Calculated properties

According to r²SCAN, of the electrons alone, at long wavelengths, Hf2N2Se (Immm) has a n of 2.733 and a linear birefringence of 0.460. At the r²SCAN+rVV10 level, SrHgCl (P4/nmm) shows a total magnetic moment per atom of 0.00 μB per atom. According to r²SCAN, for the best-conducting or the mean polarisation, HfZr<sub>2</sub>B<sub>4</sub>Cl<sub>2</sub> (#164) (wavelength: 633, thickness: 10) has an E<sub>pl</sub> of the lowest plasmon mode (best-conducting or average polarization) of 22.52 eV. According to r²SCAN, from the optical spectrum, CaMg<sub>4</sub>Pd (#51) has a plasma frequency of the conduction electrons of 5.19 eV. At the r²SCAN+rVV10 level, ordered Cs<sub>0.2</sub>Rb<sub>0.6</sub>Na<sub>0.2</sub>H (#129) shows a volume of 24.9 A^3/atom. At the r²SCAN+rVV10 level, sodalite-type aluminum phosphate (#218) shows a total magnetic moment per atom of 0.00 μB per atom. According to HSE06, of the electrons alone, at long wavelengths, AlCl3F6 (R-3) has a linear birefringence of 0.205 and a n of 1.415. Measurements on PbClF (P4/nmm) find a volume of 20.31 Å³/atom (diffraction). According to r²SCAN, PbClF (lead chlorofluoride) (#216) has a volume of 23.4 A^3/atom. According to r²SCAN+rVV10, ordered SbSeI<sub>0.5</sub>Cl<sub>0.5</sub> (#31) has a volume of 29.8 A^3/atom. At the GGA-PBEsol level, Sc3Rh3SiP2 (P-62m) shows a formation enthalpy of -1.37 eV per atom. According to a learned potential, at 300 K with vibrations, on a structure that the potential relaxed and DFT didn't, YGeB (#109) has a V(300 K) from an ML potential including phonons of 15.69 A^3/atom. At the the Bethe-Salpeter equation for an X-ray absorption spectrum (on r²SCAN's bands) level, (ClO2)SbF6 (Cmm2) shows an O K-edge XANES first-peak cross section (BSE) of 3.508 Mb. According to r²SCAN, Ca<sub>6</sub>Ti<sub>5</sub>GeO<sub>18</sub> (#14) has a high-frequency dielectric constant ε<sub>∞</sub> of 5.33, a minimum optical phonon frequency at q = 0 of 100 cm-1, a highest Γ-point phonon frequency including LO–TO splitting of 820 cm-1 and an average polar-mode frequency ⟨ω⟩ of 124 cm-1. At the r²SCAN+rVV10 level, LiTcO2F4 (P-421m) shows a volume of 11.6 A^3/atom. Experiment gives SrSnO3 (Pnma) a band gap of 4.1 eV. At the HSE06 level, cubic perovskite strontium stannate shows a calculated band gap E<sub>g</sub> of 3.21 eV. At the r²SCAN level, LuSnSbO<sub>6</sub> (#149) (temperature: 300, carriers: electrons, doping: 19) shows an AMSET electron mobility along the second-best axis at room temperature of 91 cm² V⁻¹ s⁻¹, a POP share of the total electron scattering rate at room temperature (pure crystal) of 97 %, an AMSET-calculated mobility at room temperature for an electron concentration of 10¹⁹ cm⁻³ of 89 cm² V⁻¹ s⁻¹, an electron conductivity σ<sub>n</sub> at room temperature (10¹⁹ electrons/cm³, AMSET) of 143 S/cm, a maximum figure of merit zT under electron doping at room temperature using an assumed lattice thermal conductivity of 0.08 and a deformation potential Ξ of the conduction band of 6.8 eV.